DFT results

Lu (P63/mmc) by LDA => density of states within about 0.2 eV of the Fermi energy 1.589 states/eV per atom, mean carrier speed at the Fermi energy 3.368 10⁵ m/s, Drude plasma energy ħω_p averaged over directions 4.439 eV, intraband plasma energy for polarisation parallel to the basal plane 3.782 eV, c-axis Drude plasma frequency 5.524 eV, product of resistivity and electron mean free path, averaged over directions 9.329 10⁻¹⁶ Ω m²
hexagonal zirconium tantalum hafnium nitride Zr2TaHfN4 (P-6m2), with the lattice vectors of Zr2TaNbN4 by PBEsol => density of states within about 0.2 eV of the Fermi energy 0.361 states/eV per atom
fluorite-type PtAl2 (Fm-3m), on the lattice of PtGa2 by PBEsol => density of states within about 0.2 eV of the Fermi energy 0.394 states/eV per atom, mean carrier speed at the Fermi energy 9.949 10⁵ m/s, Drude plasma energy ħω_p averaged over directions 7.920 eV, product of resistivity and electron mean free path, averaged over directions 8.292 10⁻¹⁶ Ω m²
cubic niobium-tin by PBEsol => density of states within about 0.2 eV of the Fermi energy 1.448 states/eV per atom
hexagonal hafnium carbide HfC2 (P6/mmm) by LDA => density of states within about 0.2 eV of the Fermi energy 0.283 states/eV per atom, mean carrier speed at the Fermi energy 8.769 10⁵ m/s
tetragonal WMoCuAl5 intermetallic (P4/mmm) by PBE => density of states within about 0.2 eV of the Fermi energy 0.123 states/eV per atom
PtCu2Al (Fm-3m) by PBEsol => density of states within about 0.2 eV of the Fermi energy 0.319 states/eV per atom, mean carrier speed at the Fermi energy 10.23 10⁵ m/s, Drude plasma energy ħω_p averaged over directions 8.266 eV, product of resistivity and electron mean free path, averaged over directions 7.415 10⁻¹⁶ Ω m²
B2 ScCu (Pm-3m), with the lattice vectors of ScPt by r2SCAN => density of states within about 0.2 eV of the Fermi energy 0.657 states/eV per atom, Drude plasma energy ħω_p averaged over directions 5.434 eV, product of resistivity and electron mean free path, averaged over directions 9.562 10⁻¹⁶ Ω m²
cubic Mo3Ag intermetallic (Pm-3m) by vdW-DF2 => density of states within about 0.2 eV of the Fermi energy 0.705 states/eV per atom, mean carrier speed at the Fermi energy 5.785 10⁵ m/s
CSi3 (P3m1) by PBEsol => density of states within about 0.2 eV of the Fermi energy 0.238 states/eV per atom, mean carrier speed at the Fermi energy 5.725 10⁵ m/s
rock-salt silicon carbide by PBE => density of states within about 0.2 eV of the Fermi energy 0.139 states/eV per atom
cubic SrAl2 intermetallic (Fd-3m), with the lattice vectors of SrRh2 by PBE => density of states within about 0.2 eV of the Fermi energy 0.469 states/eV per atom
molybdenum (Mo) by PBE => density of states within about 0.2 eV of the Fermi energy 0.631 states/eV per atom, mean carrier speed at the Fermi energy 7.776 10⁵ m/s
tetragonal yttrium nickel borocarbide (YNi2B2C) (I4/mmm), (001) in-plane biaxial strain of -2% by r2SCAN => density of states within about 0.2 eV of the Fermi energy 0.473 states/eV per atom, Drude plasma energy ħω_p averaged over directions 4.852 eV, intraband plasma energy for polarisation parallel to the basal plane 4.870 eV, c-axis Drude plasma frequency 4.818 eV, product of resistivity and electron mean free path, averaged over directions 9.455 10⁻¹⁶ Ω m², product of resistivity and electron mean free path in the ab plane 9.646 10⁻¹⁶ Ω m²; vs expt.: unstrained YNi2B2C (I4/mmm): plasma energy = 4.25 eV (by reflectance and electron energy loss), plasma energy = 4.25 eV (reflectance and EELS)
purple plague (AuAl2) by PBE => density of states within about 0.2 eV of the Fermi energy 0.303 states/eV per atom, mean carrier speed at the Fermi energy 10.89 10⁵ m/s
iridium (Ir) by PBEsol => density of states within about 0.2 eV of the Fermi energy 0.893 states/eV per atom, mean carrier speed at the Fermi energy 8.022 10⁵ m/s, shear modulus (VRH average) 243.2 GPa, Hill Young's modulus EH 604.5 GPa, second-order elastic constant C11 646.6 GPa, second-order elastic constant C12 264.0 GPa; vs expt.: shear modulus = 214 GPa, Young's modulus = 528 GPa, C11 = 580 GPa (single crystal, 300 K), C12 = 242 GPa (single crystal, 300 K)
rhombohedral In2NSb (R3m) by BLYP => density of states within about 0.2 eV of the Fermi energy 0.309 states/eV per atom
tetragonal hafnium zirconium titanium nitride HfZrTi2N4 (P4/mmm) by rVV10 => density of states within about 0.2 eV of the Fermi energy 0.408 states/eV per atom
Heusler LiPd2Ge, ε_[001] = -3%, uniaxial by PBE+SOC => density of states within about 0.2 eV of the Fermi energy 0.448 states/eV per atom, mean carrier speed at the Fermi energy 6.954 10⁵ m/s
Ca2N (R-3m), +0.75% biaxial strain in the (0001) plane by PBEsol => density of states within about 0.2 eV of the Fermi energy 0.306 states/eV per atom, mean carrier speed at the Fermi energy 4.527 10⁵ m/s, Drude plasma energy ħω_p averaged over directions 2.665 eV, intraband plasma energy for polarisation parallel to the basal plane 3.195 eV, c-axis Drude plasma frequency 0.939 eV, product of resistivity and electron mean free path, averaged over directions 31.67 10⁻¹⁶ Ω m²; vs expt.: unstrained Ca2N (R-3m): plasma energy = 2.78 eV (Drude-Lorentz fit to reflectivity)
omega-phase titanium, (0001) in-plane biaxial strain of -1% by PBE => density of states within about 0.2 eV of the Fermi energy 0.958 states/eV per atom, mean carrier speed at the Fermi energy 2.482 10⁵ m/s
γ-TiAl (P4/mmm), +1% uniaxial strain along [110] by PBEsol => density of states within about 0.2 eV of the Fermi energy 0.899 states/eV per atom, mean carrier speed at the Fermi energy 3.731 10⁵ m/s, Drude plasma energy ħω_p averaged over directions 4.908 eV, product of resistivity and electron mean free path, averaged over directions 8.665 10⁻¹⁶ Ω m², strain energy Es 0.663 meV atom⁻¹, σ (uniaxial, tension positive) 1.243 GPa
TiAl3-type NbGa3, (001) in-plane biaxial strain of +1.5% by PBE => density of states within about 0.2 eV of the Fermi energy 0.172 states/eV per atom, mean carrier speed at the Fermi energy 3.251 10⁵ m/s, strain energy Es 6.787 meV atom⁻¹, average in-plane normal stress (+ tensile, − compressive) 4.239 GPa
L12 ScGa3 (Pm-3m) by r2SCAN => density of states within about 0.2 eV of the Fermi energy 0.398 states/eV per atom
Cu (Fm-3m), at 4.5 GPa by PBE => density of states within about 0.2 eV of the Fermi energy 0.293 states/eV per atom, mean carrier speed at the Fermi energy 10.98 10⁵ m/s, Drude plasma energy ħω_p averaged over directions 9.196 eV, product of resistivity and electron mean free path, averaged over directions 6.419 10⁻¹⁶ Ω m²; vs expt.: Cu (Fm-3m) at ambient pressure: plasma energy = 9.04 eV (unscreened Drude value)
tetragonal NbSiAs (P4/nmm), P = 6 GPa by PBE => density of states within about 0.2 eV of the Fermi energy 0.195 states/eV per atom
L12 scandium trialuminide by r2SCAN => density of states within about 0.2 eV of the Fermi energy 0.290 states/eV per atom, shear modulus (VRH average) 78.08 GPa, Hill Young's modulus EH 183.4 GPa, second-order elastic constant C11 193.7 GPa, second-order elastic constant C12 44.19 GPa, second-order elastic constant C44 80.37 GPa; vs expt.: shear modulus = 68 GPa, Young's modulus = 166 GPa (295 K)
antiperovskite ZnCNi3 by r2SCAN => density of states within about 0.2 eV of the Fermi energy 0.783 states/eV per atom
D022 niobium trialuminide, ε_[110] = +2%, uniaxial by optB88-vdW => density of states within about 0.2 eV of the Fermi energy 0.129 states/eV per atom
Ti3AlGe (Pm-3m) by PBE => density of states within about 0.2 eV of the Fermi energy 0.962 states/eV per atom, shear modulus (VRH average) 35.74 GPa, Hill Young's modulus EH 94.72 GPa, second-order elastic constant C11 251.9 GPa, second-order elastic constant C12 9.43 GPa, second-order elastic constant C44 10.57 GPa
tetragonal TaSiC2 (P-4m2) by PBEsol => density of states within about 0.2 eV of the Fermi energy 0.240 states/eV per atom, shear modulus (VRH average) 78.54 GPa, Hill Young's modulus EH 210.3 GPa, second-order elastic constant C11 395.0 GPa, second-order elastic constant C12 95.52 GPa, second-order elastic constant C13 160.4 GPa
C15 LaPt2 (Fd-3m) by PBEsol => density of states within about 0.2 eV of the Fermi energy 0.404 states/eV per atom, shear modulus (VRH average) 72.70 GPa, Hill Young's modulus EH 190.2 GPa, second-order elastic constant C11 240.6 GPa, second-order elastic constant C12 128.2 GPa, second-order elastic constant C44 86.36 GPa